When Na5FeS4 (P21/m) is calculated with r2SCAN+rVV10, the largest local moment is 3.67 μ_B, the saturation magnetisation μ_0M_s is 0.00 T and the energy advantage of parallel spin alignment over the best alternative arrangement is -26 meV per magnetic atom.
When K2Tl3Mo2I11 (C2/m) is calculated with r2SCAN+U, the largest local moment is 2.49 μ_B, the saturation magnetisation μ_0M_s is 0.00 T and the energy advantage of parallel spin alignment over the best alternative arrangement is -78 meV per magnetic atom.
We ran DFT-r2SCAN on LiFe3O5 (P21) and found that its largest local moment is 3.52 μ_B, its saturation magnetisation μ_0M_s is 0.00 T and its energy advantage of parallel spin alignment over the best alternative arrangement is -433 meV per magnetic atom.
We ran r2SCAN+U+rVV10 on CrMn2Br6 (Pnnm) and found that its largest local moment is 4.50 μ_B, its saturation magnetisation μ_0M_s is 0.00 T and its energy advantage of parallel spin alignment over the best alternative arrangement is -20 meV per magnetic atom.
We ran r2SCAN+rVV10 on Cu2TcBr6 (R-3) and found that its largest local moment is 2.07 μ_B, its saturation magnetisation μ_0M_s is 0.00 T and its energy advantage of parallel spin alignment over the best alternative arrangement is -20 meV per magnetic atom.
We ran DFT-PBE on CrMoF6 (R-3) and found that its largest local moment is 2.26 μ_B, its saturation magnetisation μ_0M_s is 0.00 T and its energy advantage of parallel spin alignment over the best alternative arrangement is -12 meV per magnetic atom.
We ran r2SCAN+U on CoSrF5 (C2/c) and found that its largest local moment is 3.10 μ_B, its saturation magnetisation μ_0M_s is 0.00 T and its energy advantage of parallel spin alignment over the best alternative arrangement is -34.8 meV per magnetic atom.
We ran r2SCAN+rVV10 on PbEu (P4/mmm) and found that its largest local moment is 6.96 μ_B, its saturation magnetisation μ_0M_s is 0.00 T, its modulus of the electron spin polarization P(E_F) is 0.0 % and its energy advantage of parallel spin alignment over the best alternative arrangement is -41 meV per magnetic atom.
We ran DFT-r2SCAN on CuNa2O2 (Immm) (remark: the magnetic order is undecided) and found that its largest local moment is 0.46 μ_B and its saturation magnetisation μ_0M_s is 0.12 T.
We ran DFT-HSE06 on FeLi2O3 (Fdd2) and found that its largest local moment is 3.99 μ_B, its saturation magnetisation μ_0M_s is 0.23 T and its energy advantage of parallel spin alignment over the best alternative arrangement is -8 meV per magnetic atom.
We ran DFT-r2SCAN on NiB2O4 (C2/c) and found that its largest local moment is 1.67 μ_B, its saturation magnetisation μ_0M_s is 0.00 T and its energy advantage of parallel spin alignment over the best alternative arrangement is -11 meV per magnetic atom.
When NiCoMoO6 (P312) is calculated with r2SCAN+U, the largest local moment is 1.68 μ_B, the saturation magnetisation μ_0M_s is 0.38 T and the energy advantage of parallel spin alignment over the best alternative arrangement is 6 meV per magnetic atom.
We ran DFT-PBE on CaLa2Co6 (I41/amd) and found that its largest local moment is 1.18 μ_B, its saturation magnetisation μ_0M_s is 0.43 T, its modulus of the electron spin polarization P(E_F) is 60 % and its energy advantage of parallel spin alignment over the best alternative arrangement is 27 meV per magnetic atom.
When FeTa3B3 (Cmcm) is calculated with DFT-r2SCAN, the largest local moment is 1.88 μ_B, the saturation magnetisation μ_0M_s is 0.00 T, the modulus of the electron spin polarization P(E_F) is 0.0 % and the energy advantage of parallel spin alignment over the best alternative arrangement is -6 meV per magnetic atom.
We ran DFT-r2SCAN on Yb2(BO3)F (Amm2) and found that its largest local moment is 0.06 μ_B, its saturation magnetisation μ_0M_s is 0.01 T and its modulus of the electron spin polarization P(E_F) is 66 %.
When UPd2Pb (Fm-3m) is calculated with DFT-r2SCAN, the largest local moment is 2.38 μ_B, the saturation magnetisation μ_0M_s is 0.00 T, the modulus of the electron spin polarization P(E_F) is 0.0 % and the energy advantage of parallel spin alignment over the best alternative arrangement is -75 meV per magnetic atom.
When MgGd2Te4 (Imma) is calculated with DFT-r2SCAN (remark: the magnetic order is undecided), the largest local moment is 7.03 μ_B, the saturation magnetisation μ_0M_s is 0.00 T and the energy advantage of parallel spin alignment over the best alternative arrangement is -1 meV per magnetic atom.
When NpSb (Fm-3m) is calculated with DFT-PBE, the largest local moment is 3.70 μ_B, the saturation magnetisation μ_0M_s is 0.76 T, the modulus of the electron spin polarization P(E_F) is 98 % and the energy advantage of parallel spin alignment over the best alternative arrangement is 9.1 meV per magnetic atom. Experimentally, NpSb (Fm-3m) has an ordered moment of 2.5 μB (for Np, by neutron diffraction, on a polycrystal).
We ran DFT-PBE on Cr3Fe3GeAs2 (P-62m) and found that its largest local moment is 2.51 μ_B, its saturation magnetisation μ_0M_s is 0.00 T, its modulus of the electron spin polarization P(E_F) is 0.0 % and its energy advantage of parallel spin alignment over the best alternative arrangement is -59 meV per magnetic atom.
When CrLa2BaS5 (I4/mcm) is calculated with DFT-PBE, the largest local moment is 2.82 μ_B, the saturation magnetisation μ_0M_s is 0.00 T, the modulus of the electron spin polarization P(E_F) is 0.0 % and the energy advantage of parallel spin alignment over the best alternative arrangement is -35 meV per magnetic atom.
We ran DFT-r2SCAN on L21 AlTiCo2 and found that its largest local moment is 1.11 μ_B, its saturation magnetisation μ_0M_s is 0.00 T, its modulus of the electron spin polarization P(E_F) is 0.0 % and its energy advantage of parallel spin alignment over the best alternative arrangement is -23 meV per magnetic atom. In experiments on AlTiCo2 (Fm-3m), the ordered moment is 0.35 μB (for Co) and the saturation moment per atom is 0.185 μB.
We ran DFT-r2SCAN on Pt2PaGd (Amm2) (remark: the magnetic order is undecided) and found that its largest local moment is 7.05 μ_B, its saturation magnetisation μ_0M_s is 0.00 T, its modulus of the electron spin polarization P(E_F) is 0.0 % and its energy advantage of parallel spin alignment over the best alternative arrangement is -3 meV per magnetic atom.
When TiFeBiPbO6 (Imm2) is calculated with r2SCAN+U, the largest local moment is 3.76 μ_B, the saturation magnetisation μ_0M_s is 0.00 T and the energy advantage of parallel spin alignment over the best alternative arrangement is -13 meV per magnetic atom.
We ran DFT-r2SCAN on K2FeIO6 (P-3m1) and found that its largest local moment is 3.91 μ_B, its saturation magnetisation μ_0M_s is 0.00 T and its energy advantage of parallel spin alignment over the best alternative arrangement is -23 meV per magnetic atom.